First-principles data

Compound & Symmetry & Case & Functional & Remark & Result & expt. \\
\hline
Al2GaN3 & P3m1 & +2% (11-20) biaxial strain & HSE06@PBE & - & computed band gap 3.92 eV & Al2GaN3 (alloy, P63mc): band gap 4.87 eV (film, optical transmittance and reflectance) \\
N2OZr2 & I4/mmm & - & LDA & doubtful & electron effective mass 0.33 m_e & - \\